Crystal, Symmetry, Case, Theory, Remark, Result, experiment
Sr4As2ClBr, Cmmm, P2/m order with 62% unlike pairs, OFR2, doubtful: it includes the strain energy of another functional's geometry, total energy minus that of the P2/m configuration in which 46% of pairs are unlike 52.01 meV per atom, -
Pd5Si3, Cmmm, -, DFT (r2SCAN), -, V/N 14.2 Å^3/atom, -
Sr2Au3Ag4, Fmmm, -, hybrid DFT (HSE06), -, V/N 22.2 Å^3/atom, -
G-phase MnAl12, -, pressurized to 5 GPa, DFT (r2SCAN), -, V/N 14.9 Å^3/atom, -
NpIr2Si2, No. 129, +2.25% axial strain along [001] at fixed cross-section, hybrid DFT (HSE06), not the ground state, calculated band-gap energy 0.00 eV, -
BiTe2Cl4, P-1, -, PET-OMat-S+D3(BJ) (machine-learned potential), -, lowest zone-center optical phonon frequency (negative if imaginary) 20.20 cm-1, -
8H-SiC, P63mc, "-2.4% biaxial strain in the (11-20) plane, other dimensions held", WC, -, conduction-band effective mass 0.37 mₑ, "unstrained SiC (alpha, wurtzite, P63mc): electron mass = 0.6 m_e (300 K)"
LiZrNiIn, No. 216, -, PBEsol+DMFT, -, calculated band-gap energy 0.64 eV, -
NpAsTe, No. 129, -, DFT (r2SCAN), -, V/N 25.7 Å^3/atom, -
MgS, No. 160, -, PET-OMat-S (machine-learned potential), -, V/N 23.1 Å^3/atom, MgS (Fm-3m): volume = 17.61 Å³/atom (diffraction)
BeZn3Se4, P-43m, "+3% uniaxial strain along [001], other dimensions held", DFT (LDA), -, calculated direct band gap 1.439 eV, -
CrPtPdNi, No. 10, "(010) biaxial strain, ε = +1.6%", LAK, -, calculated band-gap energy 0.00 eV, -
Cu2Se3, No. 63, -, r2SCAN+rVV10, -, DOS near EF (about ±0.2 eV) 0.475 states/eV per atom, -
In3Ga2AlP6, No. 6, +2.25% shear deformation between [010] and [100], DFT (r2SCAN), -, conduction-band effective mass 0.13 mₑ, -
MgCdBe2Se4, No. 156, -, DFT (r2SCAN), -, V/N 22.1 Å^3/atom, -
ZnGa2S2TeSe, No. 1, -, DFT-PBEsol, -, median photon energy hν for optical transitions 4.785 eV, -
Ti8Rh, No. 139, pressurized to 12 GPa, DFT (r2SCAN), -, calculated band-gap energy 0.00 eV, -
Ba2LaAcO4Br2, No. 38, -, DFT-PBEsol, -, calculated band-gap energy 3.13 eV, -
Ce2HfO6, P-3m1, -2% uniaxial strain along [0001], DFT (r2SCAN), -, V/N 12.4 Å^3/atom, -
CrMo4Ni, No. 156, -, SevenNet-0 (machine-learned potential), -, formation enthalpy 0.07 eV/atom, -
NbGaF3, Pm-3m, -, vdW-DF-cx, -, DOS near EF (about ±0.2 eV) 1.231 states/eV per atom, -
SiPtGe, No. 62, -, LAK, -, calculated band-gap energy 0.00 eV, -
GeSb6S10, No. 166, -, r2SCAN+rVV10, -, calculated band-gap energy 0.55 eV, -
L12 Fe3Ga, -, uniaxial strain ε = -1% along [110], DFT-PBEsol, -, calculated band-gap energy 0.00 eV, -